[HSE06@PBE] Cs2TlBiBr6 (Fm-3m, No. 225), -2.25% equibiaxial strain in (001), other strain components zero: calculated minimum vertical band gap = 1.903 eV
[HSE06] KLaTi2O6 (P4/mmm, No. 123): calculated minimum vertical band gap = 3.552 eV
[PBE0] Pb2SeTe (P3m1, No. 156): calculated minimum vertical band gap = 1.807 eV; vs experiment: PbSe0.5Te0.5 (alloy, Fm-3m): band gap 0.3 eV (300 K, optical gap)
[HSE06] Pb2ZrTiO6 (PZT 50/50) (Pmm2, No. 25), biaxial ε∥ = +1%, (010) plane: calculated minimum vertical band gap = 3.629 eV
[GLLB-SC] cubic PbZrO3 (Pm-3m): calculated minimum vertical band gap = 4.643 eV
[rev-vdW-DF2] LuZn3PAs2 (P-6m2, No. 187), ε_[0001] = -1%, uniaxial: calculated minimum vertical band gap = 0.520 eV
[PBEsol] PbHgSeTe (P3m1, No. 156) (remark: doubtful: the gap is so narrow that the bands may be crossed or inverted): calculated minimum vertical band gap = 0.430 eV
[GLLB-SC] SnGeSe2 (Pmn21, No. 31): calculated minimum vertical band gap = 1.306 eV
[HSE06@PBE] HgGa2S4 (mercury thiogallate) (I-4, No. 82), in the unit cell of HgGa2Se4: calculated minimum vertical band gap = 2.148 eV; vs experiment: unstrained HgGa2S4 (thiogallate, I-4): smallest direct gap 2.84 eV (300 K, optical)
[GLLB-SC] InAl2P3 (Cmc21, No. 36): calculated minimum vertical band gap = 3.165 eV
[GW (G₀W₀@PBE)] CsGeI2Br (Pmmm, No. 47), ε_[100] = +2%, uniaxial: calculated minimum vertical band gap = 2.595 eV
[HSEsol] SnGe5S3Se3, two-dimensional (2D) nanosheet: calculated minimum vertical band gap = 1.635 eV
[HSE06@PBE] In2BrI (Cm, No. 8), biaxial ε∥ = +2%, (001) plane (remark: doubtful: the k-points may have missed a band edge, or a crossing of bands): calculated minimum vertical band gap = 1.048 eV
[PBE] ScInSi2O7 (C2, No. 5): calculated minimum vertical band gap = 3.477 eV
[GW (G₀W₀@PBEsol)] Zn2SSe (P3m1): calculated minimum vertical band gap = 2.618 eV
[PBE+D2] CdCl2 (cadmium(II) chloride) (Fm-3m, No. 225): calculated minimum vertical band gap = 2.439 eV; vs experiment: CdCl2 (R-3m): band gap 6.4 eV (single crystal, near-normal-incidence reflectance)